Simulation summary

[r2SCAN meta-GGA] Ag2Li2SrP2 in R-3m: mass per unit volume = 4.837 g/cm3, avg. NN distance rNN = 2.667 Å, unit-cell parameter a = 4.356 Å, lattice constant c = 23.77 Å, mean Ag-site bond distance (CN = 11) = 2.825 Å
[r2SCAN meta-GGA] orthorhombic Be2PN3 in Cmc21, +0.75% uniaxial strain along [001]: unit-cell parameter a = 8.421 Å, b = 4.869 Å, lattice constant c = 4.598 Å, mass per unit volume = 3.207 g/cm3, avg. NN distance rNN = 1.661 Å, smallest first-neighbour distance of nitrogen = 1.608 Å [experimental value: Be2PN3 (Cmc21): a = 8.461, b = 4.878, c = 4.569 Å (powder X-ray diffraction, on the paper's own axes)]
[r²SCAN+rVV10] NiPd2In3 in P-3m1: average volume per atom = 17 Å^3/atom
[r²SCANh] trigonal magnesium mercury zinc oxide MgHg2Zn3O6 in P3m1: calculated min. direct gap = 0.585 eV
[DFT-LDA] tetragonal barium silver sulfide BaAgS2 in P4/mmm: average volume per atom = 24 Å^3/atom
[r2SCAN meta-GGA] orthorhombic Al3GaP2As2 in Amm2, -1.6% uniaxial strain along [100]: average volume per atom = 21 Å^3/atom
[DFT (PBEsol)] tetragonal Ta-Ti-W compound TaTiW3 in I4mm: out-of-plane (c-axis) ρλ product = 9.895 10⁻¹⁶ Ω m², Poisson's ratio νH in the Hill approximation = 0.349, longitudinal sound speed in the polycrystalline material = 4.649 km s⁻¹, polycrystalline transverse sound velocity = 2.242 km s⁻¹, Debye temperature ΘD from the average sound velocity = 298.0 K
[DFT (PBEsol)] trigonal Ba-Au compound Ba2Au in P-3m1: elastic modulus C13 = 7.60 GPa, elastic modulus C33 = 17.21 GPa, elastic modulus C44 = 4.69 GPa, direction-averaged Drude plasma frequency = 3.066 eV, intraband plasma energy for polarisation parallel to the basal plane = 3.052 eV, c-axis Drude plasma frequency = 3.095 eV
[r2SCAN meta-GGA] hexagonal Zn-Zr compound ZnZr3 in P63/mmc, on the lattice of MgZr3: avg. NN distance rNN = 3.086 Å, mean Zn-site bond distance (CN = 12) = 3.153 Å
[r²SCAN+D3(BJ)] monoclinic zinc nitride ZnN6 in P21/c, -1% biaxial strain in the (001) plane: unit-cell parameter a = 3.406 Å, b = 15.93 Å, lattice constant c = 7.384 Å, mass per unit volume = 2.656 g/cm3, avg. NN distance rNN = 1.277 Å, smallest first-neighbour distance of zinc = 1.970 Å [experimental value: ZnN6 (P21/c): a = 3.459, b = 16.261 Å (experimental cell quoted from ICSD 430428, on the paper's own axes)]
[DFT (PBEsol)] trigonal Pd-Rh-In compound Pd2RhIn3 in P-3m1: DOS within ~0.2 eV of EF = 0.476 states/eV per atom, GH = 30.35 GPa, polycrystalline Young's modulus (Hill) = 85.33 GPa, elastic modulus C11 = 220.8 GPa, elastic modulus C12 = 121.7 GPa, elastic modulus C13 = 106.8 GPa
[r2SCAN meta-GGA] monoclinic barium bismuth niobium oxide Ba2BiNbO6 in C2/m: unit-cell parameter a = 10.46 Å, b = 6.044 Å, lattice constant c = 6.111 Å, mass per unit volume = 7.082 g/cm3, avg. NN distance rNN = 2.173 Å, angle between the a and c axes of the conventional cell = 125.3 °